Calculated properties

Experimentally, Ru2CeGe2 (I4/mmm) has an ordered moment of 1.96 μB (for Ce).
Q: What does r²SCAN give for tetragonal Ru2CeGe2 (space group I4/mmm)?
A: The density of states within about 0.4 eV of the Fermi energy is 0.737 states/eV per atom, the spin polarisation of the electronic states near the Fermi level is 31.72 % and the largest single-site spin moment (m_max) is 0.845 μB.

Task: estimate the HISS result for Ge_Au⁰ (site 2 of 3) in tetragonal AgAu4La2Ge3 (space group P-4m2) (supercell size: 30 atoms).
Answer: density of states within about 0.4 eV of the Fermi energy 0.310 states/eV per atom

Task: estimate the PBEsol result for orthorhombic RhNb (space group Pmma).
Answer: density of states within about 0.4 eV of the Fermi energy 0.885 states/eV per atom

Task: estimate the HSE06 result for rhombohedral SnZnIrSr (space group R3m).
Answer: density of states within about 0.4 eV of the Fermi energy 0.337 states/eV per atom

Q: What does PBEsol give for Al_Ca⁰ in hexagonal Al6Pt4Ca (space group P-6m2) (supercell size: 66 atoms)?
A: The density of states within about 0.4 eV of the Fermi energy is 0.379 states/eV per atom.

Q: What does PBEsol give for tetragonal Ti4HfC5 (space group I4/mmm)?
A: The density of states within about 0.4 eV of the Fermi energy is 0.162 states/eV per atom.

Task: estimate the PBEsol result for Zr_Y in tetragonal Ag5Y2Mg (space group I4/mmm) (1 of 8 replaced).
Answer: density of states within about 0.4 eV of the Fermi energy 0.611 states/eV per atom

Task: estimate the r²SCAN result for Y2PdGa7 (space group P-4m2).
Answer: density of states within about 0.4 eV of the Fermi energy 0.278 states/eV per atom

Q: What does PBEsol give for tetragonal ZnPd7As2Te2 (space group I4/mmm)?
A: The density of states within about 0.4 eV of the Fermi energy is 0.409 states/eV per atom.

Task: estimate the HSEsol result for tetragonal Al3Co2Ti (space group P4/mmm).
Answer: density of states within about 0.4 eV of the Fermi energy 0.351 states/eV per atom

Task: estimate the PBEsol result for Zn_Ga in rhombohedral GaAu2PdSc4 (space group R-3m) (1 of 4 replaced).
Answer: density of states within about 0.4 eV of the Fermi energy 0.751 states/eV per atom

Task: estimate the PBEsol result for Zr5Ge3 (space group P63/mcm).
Answer: density of states within about 0.4 eV of the Fermi energy 0.539 states/eV per atom

Q: What does PBEsol give for tetragonal Rh4ScLa2P3 (space group P-4m2)?
A: The density of states within about 0.4 eV of the Fermi energy is 0.575 states/eV per atom.

Task: estimate the r²SCAN result for TaTi2WMo2 (space group P4/mmm).
Answer: density of states within about 0.4 eV of the Fermi energy 1.285 states/eV per atom, modulus of rigidity (Hill average) 32.85 GPa, Hill-averaged Young's modulus 93.52 GPa, c11 281.7 GPa, c12 159.7 GPa and c13 171.2 GPa

Task: estimate the r²SCAN result for orthorhombic GaTa8 (space group Immm).
Answer: density of states within about 0.4 eV of the Fermi energy 0.863 states/eV per atom

Task: estimate the HSE06 result for Rh_Ir⁰ in orthorhombic Rh5IrMo2 (space group Amm2) (supercell size: 32 atoms).
Answer: density of states within about 0.4 eV of the Fermi energy 0.609 states/eV per atom

Task: estimate the HSE06 result for C_i⁰ in monoclinic Nb3Ti4N7 (space group C2/m) (supercell size: 42 atoms).
Answer: density of states within about 0.4 eV of the Fermi energy 0.270 states/eV per atom

Task: estimate the HSE06 result for Cu_In⁰ (site 1 of 2) in tetragonal In3CuAu12 (space group P4/mmm) (supercell size: 32 atoms).
Answer: density of states within about 0.4 eV of the Fermi energy 0.265 states/eV per atom

Q: What does OFR2 give for tetragonal AlCu2Ni (space group I4/mmm)?
A: The density of states within about 0.4 eV of the Fermi energy is 0.439 states/eV per atom.

Q: What does r²SCAN+D3(BJ) give for V_Te⁰ (site 1 of 4) in monoclinic ZrHfSe2Te2 (space group Pm) (supercell size: 24 atoms)?
A: The density of states within about 0.4 eV of the Fermi energy is 0.344 states/eV per atom.

Q: What does HSE03 give for B_O (3-fold site) in monoclinic AuPt2CaO6 (space group C2/m) (1 of 18 replaced)?
A: The density of states within about 0.4 eV of the Fermi energy is 0.152 states/eV per atom.

Q: What does r²SCAN give for Pd substituting for Co in Co2B (space group I4/mcm) (1 in 16)?
A: The density of states within about 0.4 eV of the Fermi energy is 0.654 states/eV per atom, the spin polarisation of the electronic states near the Fermi level is -61.85 %, the total magnetic moment per cell is 20.7 μB and the largest single-site spin moment (m_max) is 1.552 μB.

Task: estimate the PBEsol result for hexagonal AlPtHf (space group P-62c).
Answer: density of states within about 0.4 eV of the Fermi energy 0.407 states/eV per atom

Q: What does r²SCAN give for a neutral Ru vacancy (8-fold site) in WRu5Si4 (space group P4/mmm) (40-atom cell)?
A: The density of states within about 0.4 eV of the Fermi energy is 0.335 states/eV per atom.

Task: estimate the r²SCAN result for V_Mn⁰ (11-fold site) in hexagonal Mn6CaAs4 (space group P-6m2) (supercell size: 33 atoms) (remark: not the ground state).
Answer: density of states within about 0.4 eV of the Fermi energy 0.581 states/eV per atom, spin polarisation of the electronic states near the Fermi level -15.08 %, total magnetic moment per cell 58.08 μB and largest single-site spin moment (m_max) 3.850 μB

Q: What does AM05 give for hexagonal W3Ta3Si2Ge (space group P-62m)?
A: The density of states within about 0.4 eV of the Fermi energy is 0.382 states/eV per atom.

Q: What does PBEsol give for Se_Te in trigonal BiPd2Te3 (space group P-3m1) (1 of 18 replaced)?
A: The density of states within about 0.4 eV of the Fermi energy is 0.480 states/eV per atom.

Task: estimate the LDA result for monoclinic Cu4MgCaSr2P4 (space group C2/m).
Answer: density of states within about 0.4 eV of the Fermi energy 0.129 states/eV per atom

Q: What does optB88-vdW give for Bi_Nb in trigonal NbHf2S3Te3 (space group P3m1) (1 of 4 replaced)?
A: The density of states within about 0.4 eV of the Fermi energy is 0.355 states/eV per atom.

Q: What does r²SCAN+SOC give for tetragonal Pd2PtTi (space group P4/mmm) (remark: doubtful: the average over energy may be far from the value at the Fermi level itself, and can even change the other way)?
A: The density of states within about 0.4 eV of the Fermi energy is 0.618 states/eV per atom.

Q: What does r²SCAN give for Ru_Ir in tetragonal Al2PtCo2IrMn2 (space group P-4m2) (1 of 4 replaced)?
A: The density of states within about 0.4 eV of the Fermi energy is 0.428 states/eV per atom, the spin polarisation of the electronic states near the Fermi level is 45.12 %, the total magnetic moment per cell is 35.63 μB and the largest single-site spin moment (m_max) is 3.419 μB.

Task: estimate the r²SCAN result for 1T-ZrTe2 (space group P-3m1).
Answer: density of states within about 0.4 eV of the Fermi energy 0.247 states/eV per atom